DFT results

* tetragonal FrIn₂Cl₃ (space group I4/mmm): PBEsol direction-averaged optical dielectric constant 4.099, direction-averaged n(0) 2.025
* rhombohedral PbSc₂RuO₆ (space group R3): HISS volume per atom 12.5 Å3/atom
* Si2CGe (space group I-42d), -0.75% biaxial strain in the (001) plane: r2SCAN ΔE vs. the undeformed cell 1.420 meV/atom, mean in-plane stress σ∥ (positive = tensile) -1.998 GPa
* trigonal MgCd₄Hg₃Se₈ (space group P3m1): r2SCAN (remark: without LO-TO splitting) top zone-centre optical mode 292 1/cm
* triclinic CuC₂NH₂Br (space group P1̄), (010)-plane biaxial strain: -2.4%: rVV10 volume per atom 13.5 Å3/atom [experiment: unstrained CuC2NH2Br (P-1): volume 13.89 Å³/atom (120 K, diffraction)]
* tetragonal Al₂BP₂As (space group I4̄m2), (001)-plane biaxial strain: -1.6%: LDA ΔE vs. the undeformed cell 5.101 meV/atom, mean in-plane stress σ∥ (positive = tensile) -2.863 GPa
* orthorhombic Ni₃O₄ (space group Cmmm): PBEsol+DMFT (remark: not the ground state) maximum dynamically screened moment of a d shell in the paramagnetic state 1.830 μB, maximum equal-time d-shell moment 1.881 μB
* BaAlGaO4 (space group P1): r2SCAN formation enthalpy -2.88 eV atom⁻¹